Simulation summary

hybrid DFT (HSE06) gives Tl2ZnSiS4 in I-4 a calculated E_gap of 2.8 eV.
r2SCAN+rVV10 predicts that K2Y3Cu4Sn4 in R-3m has a magnetization M of 0.0 μ_B/atom.
r2SCAN+rVV10 gives BaCdSe2 in Pnma a magnetization M of 0.0 μ_B/atom.
r2SCAN+rVV10 gives an interstitial Ag atom (Ag_i) in K2HgSnS4 in I-42m (remark: may include the filling of a band) a binding energy Eb of one inserted Ag atom of -1.56 eV.
r2SCAN+rVV10 predicts that CsVN2 in Fd-3m has a shear modulus of 51 GPa and a Young's modulus E of 133 GPa.
DFT (r2SCAN) predicts that Co2NiPt3 in Cmmm has a ρ of 15.82 g/cm³ and an energy of cohesion of 5.33 eV/atom.
hybrid DFT (HSE06) gives Be3N2 in R-3c a calculated minimum vertical gap between the valence and conduction bands of 5.58 eV. Experimentally, Be3N2 (Ia-3) has a band gap of 3.8 eV (film, ellipsometry).
r2SCAN+U+rVV10 gives BiNi2TaRe2O14 in P3 a formation energy per atom of -1.7 eV/atom.
r2SCAN+rVV10 predicts that a (111)-oriented tungsten dinitride surface in Fd-3m has a surface energy γ of 1.4 J/m^2.
HSEsol gives Ag3Mg8InGa4Se16 in P-4m2 a magnetization M of 0.0 μ_B/atom.
DFT (r2SCAN) gives AlSiCN in Pmn21 a ρ of 3.24 g/cm³ and an energy of cohesion of 6.10 eV/atom.
the study of doping limits (r2SCAN, against HSE06's band edges) predicts that Ag2CuPSe4 in I-4 has a CBM energy minus n-type Fermi-level pinning energy of 0.74 eV.